First-principles data

According to HSE06, Ba3SiS5 [Pnma] has a theoretical least direct gap of 3.82 eV.
According to HSE06, Na3LaO3 [P-31m] has a theoretical least direct gap of 4.33 eV.
According to HSE06, LiIn2AsS2 [I-4m2] has a theoretical least direct gap of 1.58 eV.
According to HSE06, tetragonal scheelite BiVO4 [I41/a] has a theoretical least direct gap of 3.37 eV.
According to HSE06, CrSCl [Pmmn] has a theoretical least direct gap of 1.88 eV.
At the HSE06 level, Zn2Sb2O7 [Fd-3m] shows a theoretical least direct gap of 3.36 eV, a density of 6.35 g/cm³ and an energy above competing phases of 132 meV/atom.
According to HSE06, wolframite-type nickel molybdate has a theoretical least direct gap of 3.50 eV, a density of 5.73 g/cm³ and an energy above competing phases of 27 meV/atom. Measurements on NiMoO4 (P2/c) find a band gap of 1.7 eV (polycrystal, 295 K, optical reflectance edge).
According to HSE06, MgGaF5 (magnesium gallium fluoride) [C2/c] has a theoretical least direct gap of 8.13 eV.